vanadium molybdenum platinum sulfide (VMo₂PtS₈) [P2/m]
functional: r2SCAN+rVV10
mass per unit volume: 5.272 g/cm3
⟨dNN⟩: 2.400 Å
unit cell dimension a: 5.766 Å
length of lattice vector b: 3.329 Å
unit-cell edge length c: 11.40 Å
β (conventional cell): 90.29 deg

Co-Ni-Cu-Al compound CoNiCuAl [P4mm]
functional: DFT (PBEsol)
mass per unit volume: 7.518 g/cm3
⟨dNN⟩: 2.440 Å
unit cell dimension a: 2.856 Å
unit-cell edge length c: 5.638 Å
average distance from the Co site to its 14 nearest neighbors: 2.615 Å

Ti-Cu-Al compound TiCu₂Al [Pm3̄m]
functional: r2SCAN meta-GGA
mass per unit volume: 6.167 g/cm3
⟨dNN⟩: 2.549 Å
unit cell dimension a: 6.014 Å

Ru2AlB2 [Cmmm]
functional: DFT (PBEsol)
mass per unit volume: 7.981 g/cm3
⟨dNN⟩: 2.130 Å
unit cell dimension a: 2.931 Å
length of lattice vector b: 12.73 Å
unit-cell edge length c: 2.798 Å
average distance from the Ru site to its 6 nearest neighbors: 2.251 Å

strontium iron zinc oxide (Sr₂FeZnO₆) [Fm3̄m]
functional: r2SCAN meta-GGA
mass per unit volume: 5.595 g/cm3
⟨dNN⟩: 2.045 Å
unit cell dimension a: 7.752 Å
average distance from the Fe site to its 6 nearest neighbors: 1.848 Å

Fe2PdMn6 [C2/m]
functional: DFT (PBEsol)
remark: not the ground state; doubtful
mass per unit volume: 9.207 g/cm3
⟨dNN⟩: 2.409 Å
unit cell dimension a: 7.913 Å
length of lattice vector b: 3.492 Å
unit-cell edge length c: 7.567 Å
β (conventional cell): 109.1 deg

VPt4Se10 [C2/m]
functional: r2SCAN+rVV10
mass per unit volume: 8.522 g/cm3
⟨dNN⟩: 2.515 Å
unit cell dimension a: 12.50 Å
length of lattice vector b: 3.691 Å
unit-cell edge length c: 13.88 Å
β (conventional cell): 99.25 deg

calcium copper zinc germanide (CaCuZnGe₂) [I4̄m2]
functional: r2SCAN meta-GGA
mass per unit volume: 5.803 g/cm3
⟨dNN⟩: 2.620 Å
unit cell dimension a: 4.128 Å
unit-cell edge length c: 10.55 Å
average distance from the Ca site to its 16 nearest neighbors: 3.260 Å

Ti₂SSe₃ [Pm]
functional: r2SCAN+rVV10
mass per unit volume: 4.698 g/cm3
⟨dNN⟩: 2.483 Å
unit cell dimension a: 6.043 Å
length of lattice vector b: 3.510 Å
unit-cell edge length c: 6.078 Å
β (conventional cell): 90.07 deg

Ge2MgS2Te [P-3m1]
functional: r2SCAN meta-GGA
mass per unit volume: 4.662 g/cm3
⟨dNN⟩: 2.742 Å
unit cell dimension a: 3.934 Å
unit-cell edge length c: 9.603 Å
average distance from the Mg site to its 6 nearest neighbors: 2.676 Å

Cd2Zn2Hg2S3Se3 [P1], P1 order with 50% unlike pairs
functional: r2SCAN meta-GGA
mass per unit volume: 5.999 g/cm3
⟨dNN⟩: 2.468 Å
unit cell dimension a: 8.255 Å
length of lattice vector b: 8.328 Å
unit-cell edge length c: 9.261 Å

YAlCu₂O₂Se₂ [P4mm]
functional: r2SCAN meta-GGA
mass per unit volume: 5.885 g/cm3
⟨dNN⟩: 2.228 Å
unit cell dimension a: 3.711 Å
unit-cell edge length c: 8.868 Å
average distance from the Al site to its 4 nearest neighbors: 1.907 Å

barium calcium hafnium oxide (BaCaHf₂O₆) [Amm2]
functional: r2SCAN meta-GGA
mass per unit volume: 7.465 g/cm3
⟨dNN⟩: 2.157 Å
unit cell dimension a: 8.220 Å
length of lattice vector b: 5.805 Å
unit-cell edge length c: 5.877 Å
average distance from the Hf site to its 6 nearest neighbors: 2.065 Å

Ti-Ni-Cu compound TiNiCu₂ [F4̄3m]
functional: r2SCAN meta-GGA
mass per unit volume: 7.907 g/cm3
⟨dNN⟩: 2.516 Å
unit cell dimension a: 5.812 Å
shortest Ni nearest-neighbor distance: 2.516 Å

ScHfYTi5 [Amm2]
functional: r2SCAN meta-GGA
mass per unit volume: 5.635 g/cm3
⟨dNN⟩: 2.949 Å
unit cell dimension a: 4.806 Å
length of lattice vector b: 6.272 Å
unit-cell edge length c: 10.79 Å
average distance from the Y site to its 12 nearest neighbors: 3.101 Å

gold antimonide (AuSb) [P2₁/m]
functional: DFT (PBEsol)
mass per unit volume: 12.10 g/cm3
⟨dNN⟩: 2.814 Å
unit cell dimension a: 4.162 Å
length of lattice vector b: 3.899 Å
unit-cell edge length c: 5.628 Å
β (conventional cell): 106.7 deg

Co-Cu compound CoCu₅ [P2/m]
functional: DFT (PBEsol)
mass per unit volume: 9.360 g/cm3
⟨dNN⟩: 2.471 Å
unit cell dimension a: 4.378 Å
length of lattice vector b: 2.471 Å
unit-cell edge length c: 6.176 Å
β (conventional cell): 90.37 deg

Fe3Pt [P2/m]
functional: DFT (PBEsol)
mass per unit volume: 11.94 g/cm3
⟨dNN⟩: 2.477 Å
unit cell dimension a: 2.581 Å
length of lattice vector b: 4.043 Å
unit-cell edge length c: 4.941 Å
β (conventional cell): 102.1 deg

rubidium potassium ytterbium sulfide (RbK₂Yb₃S₆) [C2/m]
functional: r2SCAN meta-GGA
mass per unit volume: 4.682 g/cm3
unit-cell edge length c: 7.757 Å
β (conventional cell): 107.4 deg
average distance from the Rb site to its 6 nearest neighbors: 3.247 Å

CuHg2TlSe4 [Cm]
functional: r2SCAN meta-GGA
mass per unit volume: 7.411 g/cm3
⟨dNN⟩: 2.549 Å
unit cell dimension a: 15.82 Å
length of lattice vector b: 4.264 Å
unit-cell edge length c: 7.379 Å
β (conventional cell): 117.5 deg

potassium palladium cobalt sulfide (K₂Pd₂CoS₄) [Fmmm], magnetic moments reversed on every other (010) plane
functional: DFT (PBEsol)
mass per unit volume: 3.990 g/cm3
⟨dNN⟩: 2.483 Å

La-Cu-Ga compound LaCu₂Ga₂ [P4/nmm]
functional: r2SCAN meta-GGA
mass per unit volume: 7.353 g/cm3
⟨dNN⟩: 2.634 Å
unit cell dimension a: 4.274 Å
unit-cell edge length c: 10.03 Å
Cu-site bond distance averaged over the first neighbor shell: 2.485 Å

vanadium tin oxide (V₂SnO₆) [P3̄1m], magnetic moments reversed on every other (112̄0) plane
functional: r2SCAN meta-GGA
mass per unit volume: 5.639 g/cm3
⟨dNN⟩: 1.873 Å

PbPo [Fm3̄m]
functional: DFT (PBEsol)
mass per unit volume: 9.730 g/cm3
⟨dNN⟩: 3.287 Å
unit cell dimension a: 6.574 Å
average distance from the Pb site to its 6 nearest neighbors: 3.287 Å
experimental value: density 9.6 g/cm³ (halite), a = 6.59 Å (diffraction)

K3NbO2SeS [Cmm2]
functional: HSE06 hybrid DFT
mass per unit volume: 2.521 g/cm3
⟨dNN⟩: 2.315 Å
unit cell dimension a: 9.449 Å
length of lattice vector b: 10.51 Å
unit-cell edge length c: 9.374 Å

MgMo5Te8 [F-43m]
functional: r2SCAN meta-GGA
mass per unit volume: 6.750 g/cm3
⟨dNN⟩: 2.638 Å
unit cell dimension a: 11.45 Å
average distance from the Te site to its 4 nearest neighbors: 2.766 Å

BaSrScSbO6 [R3]
functional: HSE06 hybrid DFT
mass per unit volume: 6.009 g/cm3
⟨dNN⟩: 2.145 Å
unit cell dimension a: 5.758 Å
unit-cell edge length c: 14.08 Å
average distance from the Sb site to its 6 nearest neighbors: 1.983 Å

Rh-Ni compound Rh₃Ni [P6₃/mmc]
functional: DFT (PBEsol)
mass per unit volume: 11.81 g/cm3
⟨dNN⟩: 2.608 Å
unit cell dimension a: 5.286 Å
unit-cell edge length c: 4.269 Å
average distance from the Ni site to its 12 nearest neighbors: 2.628 Å

lead gold fluoride (PbAuF₅) [P1̄]
functional: DFT (PBEsol)
mass per unit volume: 5.758 g/cm3
⟨dNN⟩: 2.043 Å
unit cell dimension a: 4.620 Å
length of lattice vector b: 5.433 Å
unit-cell edge length c: 6.200 Å
average distance from the Pb site to its 6 nearest neighbors: 2.427 Å

iron cobalt sulfide (Fe₃CoS₆) [R3̄]
functional: DFT (PBEsol)
mass per unit volume: 5.077 g/cm3
⟨dNN⟩: 2.183 Å
unit cell dimension a: 5.690 Å
unit-cell edge length c: 14.66 Å
average distance from the Co site to its 6 nearest neighbors: 2.253 Å

Ti-Ta-Ni-Al compound TiTa₂NiAl₈ [Fmmm], Fmmm atomic arrangement with 80% mixed pairs
functional: r2SCAN meta-GGA
mass per unit volume: 6.200 g/cm3
⟨dNN⟩: 2.692 Å
unit cell dimension a: 7.825 Å
length of lattice vector b: 7.829 Å
unit-cell edge length c: 23.93 Å

Hf-Fe-Zn compound Hf₅FeZn₄ [P4/mmm]
functional: DFT (PBEsol)
mass per unit volume: 11.96 g/cm3
⟨dNN⟩: 2.780 Å
unit cell dimension a: 3.207 Å
unit-cell edge length c: 16.34 Å
Hf-site bond distance averaged over the first neighbor shell: 2.887 Å